Computed values

- Ca3HfZr2N6 (space group #12): DFT-r2SCAN electron band mass 0.31 m_0
- Sc2Pt2Ag (space group #127): DFT-r2SCAN ρλ along the worst axis 14.6 ×10⁻¹⁶ Ω m²
- BaGaN (space group Pmma): r2SCAN+rVV10 E_f -0.70 eV/atom
- CaLaPt (space group #38): DFT-r2SCAN imaginary part of the interband dielectric function at 0.5 eV 30, imaginary part of the interband dielectric function at 0.75 eV 34, imaginary part of the interband dielectric function at 1 eV 28, imaginary part of the interband dielectric function at 1.25 eV 20, imaginary part of the interband dielectric function at 1.5 eV 16, imaginary part of the interband dielectric function at 2 eV 11
- KAg2SbS3 (space group P-1): DFT-r2SCAN hole effective mass at 24 degrees from the direction perpendicular to the bc plane 0.75 m_0, effective mass of holes at an angle of 13° to [01−1] 1.5 m_0, effective mass of holes at an angle of 20° to [1−1−1] 3.3 m_0
- ZnWO4 (space group C2/c): r2SCAN+rVV10 modulus of rigidity (G) 41.8 GPa, Young modulus 104 GPa, Poisson's coefficient ν 0.24, density ρ 7.36 g/cm^3, bulk modulus −V(∂P/∂V) 42.5 GPa, A^U 3.1; vs experiment: ZnWO4 (P2/c): density = 7.8 g/cm³ (experimental density); ZnWO4 (wolframite, P2/c): bulk modulus = 145 GPa (powder, high-pressure x-ray diffraction)
- ErAuIn (space group #189): DFT-r2SCAN imaginary part of the interband dielectric function at 3 eV 17, imaginary part of the interband dielectric function at 5 eV 5.7
- Ca3SbP (space group C2/m): r2SCAN+rVV10 energy above the convex hull 57 meV atom⁻¹, cohesive energy 3.83 eV/atom, density ρ 2.98 g/cm^3, ΔH_f (incl. SOC) -1.230 eV/atom
- Cu13CrGe3S16 (space group #218): DFT-r2SCAN bulk modulus B_0 84 GPa
- GdZnGe (space group #194): DFT-r2SCAN Ge 4s orbital occupancy per atom 1.4, occupied Ge 4s band center relative to the Fermi level -9.01 eV, Ge 4p orbital occupancy per atom 3.5, occupied Ge 4p band center relative to the Fermi level -2.73 eV
- Ni4Si (space group #87): DFT-r2SCAN N_3d(E_F) of Ni in states/(eV·Ni atom) 0.96, N_3p(E_F) of Si in states/(eV·Si atom) 0.25
- K2Sn2Si2O7 (space group #164): DFT-r2SCAN E(VB) − E(VB−1) 1.24 eV